Simulation summary

an ordered Cs₀.₅K₀.₅HF₂(100) slab in I422, no. 97 (film thickness 11.9 Å) was studied in HSE06@PBE (remark: doubtful: the cells may differ in a second way, such as a distortion that only some of them made, so their differences needn't come from the stated change), where its theoretical lowest direct band-gap energy E_dir equals 8.491 eV.
The (001) face of CsI₃ (cesium triiodide) in Pnma, no. 62 (film thickness 5.2 Å) was studied in MS2, where its theoretical lowest direct band-gap energy E_dir equals 2.501 eV. Experiment gives bulk CsI3 (Pnma) a band gap of 1.79 eV (single crystal).
wurtzite indium nitride in P6₃mc, no. 186 was studied in hybrid DFT (HSE06), where its theoretical lowest direct band-gap energy E_dir equals 0.746 eV. When InN (P63mc) is measured, the band gap is 0.69 eV.
Within PBE0@PBE, orthorhombic MgGeN2 in Pna21 is found to have a theoretical lowest direct band-gap energy E_dir of 4.759 eV. In experiments on MgGeN2 (Pna21), the band gap is 4.28 eV (film, optical transmittance).